formula & symmetry & system & theory & remark & result & experiment \\
\hline
magnesium copper arsenide (MgCuAs) & #129 & neutral As vacancy, supercell of 24 atoms & GGA-PBE & - & density of states within about 0.4 eV of the Fermi level 0.156 states/eV per atom & - \\
HfN & P63/mmc & - & GGA-PBE & - & density of states within about 0.2 eV of the Fermi level 0.263 states/eV per atom; mean Fermi velocity 6.531 10⁵ m/s & - \\
AlB2-type LuB$_2$ (11$\bar{2}$0) & - & 6.4-Å-thick slab & r²SCAN & - & mean distance to the nearest neighbour 2.001 Å; distance between the film's outermost nuclei 5.223 Å; shortest distance between two atoms 1.649 Å & - \\
Mo$_4$S$_3$Te$_2$Se$_3$ & #6 & - & GLLB-SC & - & hole mass (harmonic mean over directions) 1.216 m_e & - \\
L12 Fe$_3$Ge & - & - & GGA-PBE & doubtful: it includes the strain energy of another functional's geometry & energy of formation -0.1 eV per atom & - \\
NaSbSSe (11$\bar{2}$0) & #160 & 6.1-Å-thick slab & HSE06@PBE & - & ionization potential 5.1 eV & - \\
Bi$_2$MnSe$_2$Te$_2$ & #166 & 2D form, 2-layer slab & HSE & - & calculated band gap 1.4 eV & - \\
AlGaNP & #25 & - & PBE+D3(BJ) & - & density of states within about 0.4 eV of the Fermi level 0.052 states/eV per atom & - \\
hafnium zirconium titanium oxide (Hf$_2$ZrTiO$_8$) & #6 & neutral Ti self-interstitial, supercell size: 24 atoms, reference: pure elements & GGA-PBEsol & - & defect formation energy 2.4 eV & - \\
aluminum chloride (AlCl3) & No. 221 & - & vdW-DF-cx & - & mean electron mass 0.20 electron masses & - \\
GeHfSiN$_4$ & #6 & - & PET-OMAD-S (machine-learned potential) & - & volume 13 Å³ per atom & - \\
Mg6AlSn & P-6m2 & - & r²SCAN & doubtful & energy of mixing from Mg3Sn and Mg3Al in the P63/mmc structure 1.884 meV/atom & - \\
Si$_2$CGe & #156 & B substitutional on C (site 2 of 2), 12.5% B-doped & GGA-PBEsol & doubtful & density of states within about 0.4 eV of the Fermi level 0.143 states/eV per atom & - \\
hafnium tin sulfide (HfSnS$_4$) & - & 2D form & HSE & - & ionization potential 7.3 eV & - \\
intermetallic NaMg$_4$LaBi$_4$ & #10 & Te substitutional on Bi (next to 2 La, 4 Mg and 1 Na), 6.25% Te-doped & GGA-PBEsol & - & lattice constant a 7.626 Å; lattice constant b 4.784 Å; lattice constant c 8.217 Å; mean distance from the doped site to its 7 nearest neighbours 3.141 Å; change in volume per atom -0.295 % & - \\
B2 NiAl & Pm-3m & (110) surface, 16.4 Å film & optB88-vdW & - & work function 5.0 eV & work function = 4.81 eV (CsCl structure (B2), (110) face, photoemission low-energy cutoff) \\
GaAl3PSbAs2 & Amm2 & - & rSCAN & doubtful: it includes the strain energy of another functional's geometry & energy of mixing from GaAl3PSb3 and GaAl3PAs3 in the Amm2 structure 19.16 meV/atom & - \\
tantalum silicide (Ta$_2$Si) & #140 & neutral H interstitial, supercell of 24 atoms & GGA-PBE & - & density of states within about 0.4 eV of the Fermi level 0.550 states/eV per atom & - \\
gallium aluminum nitride (GaAl$_5$N$_6$) & #146 & - & PW91 & - & calculated widest gap near the Fermi level 3.596 eV; calculated gap between filled and empty levels 3.596 eV & - \\
2H-NiCsF$_3$ & - & neutral Ni vacancy, supercell of 30 atoms & GGA-PBEsol & - & net spin moment of the cell 12 μB; largest spin moment on one atom 1.878 μB & - \\
vacancy-ordered double perovskite SnCs$_2$Cl$_6$ & #225 & Rb substitutional on Cs, 1 of 8 replaced & RPBE & doubtful: it includes the strain energy of another functional's geometry & substitution energy 0.3 eV & - \\
AlGaPSb & #156 & - & GGA-PBEsol & doubtful & shear modulus (Hill average) 31.91 GPa; Young's modulus (Hill average) 81.79 GPa; elastic constant C11 102.7 GPa; elastic constant C12 45.51 GPa; elastic constant C13 30.89 GPa; elastic constant C33 143.9 GPa & - \\
ordered HfSe$_{1.5}$Te$_{0.5}$ & #156 & S substitutional on Se (site 1 of 3), 1 of 12 replaced & PBE+D3(BJ) & - & lattice constant a 3.658 Å; lattice constant c 13.04 Å; mean distance from the doped site to its 3 nearest neighbours 2.567 Å; change in volume per atom -0.610 % & - \\
In4 S2 Se1 Te1 & P3m1 & neutral In-on-Se antisite defect, 32-site supercell, all Δμ = 0 relative to the elemental phases & MACE-MPA-0+D3(BJ) (machine-learned potential) & - & defect formation energy 2.3 eV & - \\
SnSSe & #156 & - & PBE+D3(BJ) & - & lattice constant a 3.749 Å; lattice constant c 17.69 Å; density 5.316 g/cm³; mean distance to the nearest neighbour 2.639 Å; mean spacing of the layers 5.896 Å & - \\
Cr3S4-type Ti$_2$FeS$_4$ (001) & - & 10.5-Å-thick slab & GGA-PBE & - & surface energy 0.4 J/m² & - \\
ordered Sn$_{0.25}$Ge$_{0.75}$ (11$\bar{2}$0) & #160 & 4.2 Å slab, dangling bonds saturated with H & GGA-PBEsol & - & calculated smallest direct gap 1.946 eV & - \\
tantalum tungsten nitride (TaWN$_2$) & #187 & O substitutional on N, 1 of 18 replaced & r²SCAN & - & density of states within about 0.4 eV of the Fermi level 0.372 states/eV per atom & - \\
barium manganese phosphide (BaMn$_2$P$_2$) & - & (101) thin film, approximately 7 Å thick, with Sb on the outermost P sites & GGA-PBEsol & - & net moment 0.9 μB per atom & - \\
La2OS2 & Pnma & (010) surface, 8.1 Å film & GGA-PBEsol & - & surface energy 0.9 J/m² & - \\
strontium magnesium iridium oxide (Sr$_3$MgIrO$_6$) & #167 & - & DFT-LDA & - & energy of formation -2.6 eV per atom & - \\
wurtzite SiGe & P63mc & (10-10) surface, 13.5 Å film, hydrogen-capped & GGA-PBEsol & - & calculated smallest direct gap 0.616 eV & - \\